r²SCAN+rVV10 gives KAg₂VS₄ (space group I4̄2m, No. 121) a theoretical density of 3.95 g/cc, an energy relative to the most stable decomposition products of 19 meV per atom and a cohesive energy Ec of 3.83 eV/atom.

DFT (r2SCAN) gives K2C2O4 (space group Cmmm) a static dielectric constant κ of 6.

DFT (r2SCAN) predicts that Ba2CaWO6 (space group I4/m) has a high-frequency dielectric constant of 4.18, a frequency of the lowest Γ-point optical mode of 30 cm-1, a top of the phonon spectrum at Γ with the LO–TO correction applied of 829 cm-1 and an average frequency of the IR-active modes of 134 cm-1.

r²SCAN+rVV10 gives MgZn(OH)₄ (space group P2/m, No. 10) a mean atomic volume of 8 Å3/atom.

r²SCAN+rVV10 gives HgInGaS₄ (space group I4̄, No. 82) a mean atomic volume of 24 Å3/atom.

r²SCAN+rVV10 gives B₂SO₆ (space group C2, No. 5) a formation energy of -2.0 eV/atom.

the Bethe-Salpeter equation (on r²SCAN's bands) gives K₂Ga₂As₂O₇ (space group P3̄m1, No. 164) (gap: G0W0) an Eb^BSE (lowest singlet exciton) of 1.453 eV, an energy of the first bright exciton relative to the lowest singlet exciton of 0.000 meV, an energy of the first non-dark singlet exciton relative to the lowest singlet of 0.000 meV, a total oscillator strength per unit volume of the lowest-energy bright exciton of 4.40 per nm³, an oscillator strength of the first bright exciton along its strongest polarization direction of 6.6 per nm³ and an energy of the lowest singlet exciton relative to the lowest triplet of 916.6 meV.

hybrid DFT (HSE06) predicts that orthorhombic CaZrO3 (space group Pnma) has a magnetic moment per atom of 0.0 Bohr magnetons per atom.

r²SCAN+rVV10, averaged at 300 K predicts that defect chalcopyrite cadmium indium selenide has an average effective mass of holes of 0.78 m₀.

DFT (r2SCAN) gives Ba₂Cd₂P (space group R3̄m, No. 166) a theoretical density of 5.26 g/cc, an energy relative to the most stable decomposition products of 40 meV per atom, a cohesive energy Ec of 2.65 eV/atom and a Fermi-level density of states of 0.48 per eV per atom.

phonons alone in r²SCAN, at 300 K gives ordered Hf₀.₅Ti₀.₅Os (space group P4/mmm, No. 123) an electron MFP at room temperature from r²SCAN of 66.5 nm.

hybrid DFT (HSE06) gives tetragonal LiYO₂ a computed E_gap of 6.0 eV.

DFT (r2SCAN) predicts that L12 triiron aluminide has a formation energy of -0.2 eV/atom. In experiments on Fe3Al (Fm-3m), the formation enthalpy is -78 kJ/mol (assessed experimental data).

DFT (r2SCAN) predicts that LiRh₂Sn (space group Fm3̄m, No. 225) has a theoretical density of 9.50 g/cc, an energy relative to the most stable decomposition products of -135 meV per atom, a cohesive energy Ec of 4.52 eV/atom and a Fermi-level density of states of 0.30 per eV per atom.

DFT (r2SCAN) gives Ni₃Ga₄Si₃ (space group Im3̄m, No. 229) a magnetic moment per atom of 0.0 Bohr magnetons per atom.

DFT (PBEsol) predicts that Tc₃Al (space group P6₃/mmc, No. 194) has a logarithmically averaged phonon energy ħω_log of 15.7 meV, a clean-limit London penetration depth of 52 nm, an intrinsic coherence length ξ0 of 15 nm, a relative spread of the superconducting gap Δk across the Fermi surface of 46 % and a product λ⟨ω²⟩ of EPC constant and mean square phonon frequency of 390 meV².